compound  symmetry  system  theory  remark  result  lab value
ReNbS4  P-6m2  -  r²SCAN+rVV10  doubtful: it includes the strain energy of another functional's geometry  formation energy -0.9 eV/atom  -
Ga2Fe4Lu  P42/mnm  -  PBE  -  computed gap between filled and empty bands at the mesh's k-points, which can be wider than the band gap (0 if under 0.1 eV) 0.00 eV  -
MoWTaP3  Amm2  [100] axis strained uniaxially by +1.2%  PET-MAD-S 1.6 (machine-learned potential)  -  volume 15 Å³/atom  -
Na6Cl5I  Cmmm  (001)-plane biaxial strain: +1.5%  HSE06@PBE  -  computed smallest direct gap 5.615 eV  -
ZrN  P63/mmc  [0001] axis strained by +1%, remaining dimensions unchanged  r²SCAN  -  computed band gap 0.0 eV  unstrained ZrN (NaCl type, Fm-3m): band gap = 0 eV (a metal, no gap)
Al3Ga5Se8  P3m1  (0001)-plane biaxial strain: +1%  HSE06@PBE  -  computed smallest direct gap 1.719 eV  -
Si6CSn5  Cm  [100] axis strained uniaxially by -2.4%  PET-OMat-S (machine-learned potential)  -  volume 22 Å³/atom  -
PbSrAsI  Pmm2  -  PBEsol+D3(BJ)  doubtful: the gap is so narrow that the bands may be crossed or inverted  computed smallest direct gap 1.118 eV  -
GaInN2  P3m1  -  SCAN  -  electron effective mass 0.08 m_e  -
Y6ScInN8  C2/m  -1.2% uniaxial strain along [001]  LDA  -  energy relative to the unstrained cell 1.860 meV/atom; uniaxial stress, positive in tension -3.602 GPa  -
InSc2YN4  P4mm  -  PBE  without LO-TO splitting  highest zone-center phonon 590 cm-1  -
Zr4C3N  R-3m  (0001)-plane biaxial strain: -1.5%  PBEsol  -  volume 12 Å³/atom  -
SnBaO2S  P4/mmm  -  PBE+D3(BJ)  -  volume 18 Å³/atom  -
LaB6  Pm-3m  at 2 gigapascals  PBEsol  without LO-TO splitting  highest zone-center phonon 1312 cm-1  LaB6 (Pm-3m) at ambient pressure: highest zone-centre phonon = 1234 cm⁻¹ (powder, Raman scattering)
Si2CGe  Pmn21  -  PBEsol  -  density of states within about 0.2 eV of the Fermi level 0.132 states/eV per atom  -
GaCuO2  P-6m2  -  LDA  -  density of states within about 0.2 eV of the Fermi level 0.378 states/eV per atom; mean Fermi velocity 3.430 10⁵ m/s; spin polarisation near the Fermi level -67.34 %; largest spin moment on one atom 0.255 μB  -
Ga4InP5  R3m  -  PET-OMat-S (machine-learned potential)  -  bulk modulus 71 GPa  -
rutile GeO2  -  [001] axis strained uniaxially by +1.5%  PBEsol  -  lowest optical phonon at the zone centre (negative if imaginary) 156.1 cm⁻¹; mean electronic relative permittivity 4.485; long-wavelength refractive index (mean over directions) 2.118  unstrained GeO2 (P42/mnm): electronic permittivity = 4.1 (in the basal plane); unstrained GeO2 (crystalline, 6-coordinated Ge, P42/mnm): refractive index = 2.016 (at 589 nm, mean over crystal directions if anisotropic)
Li2ReCl6  R-3  -  LDA  not the ground state; doubtful: it includes the strain energy of another functional's geometry  formation energy -1.3 eV/atom  -
Mo2SSe3  -  sheet, -0.8% biaxial strain in its plane  r²SCAN  doubtful  ionization potential 5.8 eV  -
ZnMgO2  R3m  at 12 gigapascals  PBE  -  lowest optical phonon at the zone centre (negative if imaginary) 103.0 cm⁻¹; mean electronic relative permittivity 3.702  -
PtSn2Se6  P-3m1  constrained to the Sn2PtS6 lattice  HSE06  doubtful: the gap is so narrow that the bands may be crossed or inverted  computed smallest direct gap 1.435 eV  -
Mo3WN4  P-6m2  -  LDA  -  volume 10 Å³/atom  -
AlB2N2Sb  Cm  -  PW91  doubtful: the gap is so narrow that the bands may be crossed or inverted  computed band gap 0.1 eV  -
SnPI  Cm  -  r²SCAN  -  hole mass (harmonic mean over directions) 0.639 m_e  -
WS2  P63/mmc  +1.6% biaxial strain in the (0001) plane, other dimensions held  PBE+D3(BJ)  -  energy relative to the unstrained cell 8.041 meV/atom; mean in-plane stress, positive in tension 4.619 GPa  -
hcp Cu  -  (11-20)-plane biaxial strain: +1%  PBEsol  doubtful  mean in-plane stress, positive in tension 2.523 GPa  -
GeBiGaTe4  P2  -  PBE  -  formation energy -0.1 eV/atom  -
Ga2PSb  P-4m2  constrained to the In2PSb lattice  MACE-MPA-0+D3(BJ) (machine-learned potential)  without LO-TO splitting  highest zone-center phonon 259 cm-1  -
KScBr4  Cmmm  -  r²SCAN  -  computed band gap 2.8 eV  -
MoW2NbS8  P3m1  (0001)-plane biaxial strain: +2%  PBE+D3(BJ)  -  lattice constant a 3.251 Å; lattice constant c 23.90 Å; density 6.173 g/cm³; mean distance to the nearest neighbour 2.433 Å; shortest distance from S to its first shell of neighbours 2.422 Å; longest distance from S to its first shell of neighbours 2.454 Å  -
Ga2Al7P3As6  Cm  [100] axis strained uniaxially by -4.5%  PET-OMAD-S (machine-learned potential)  -  volume 22 Å³/atom  -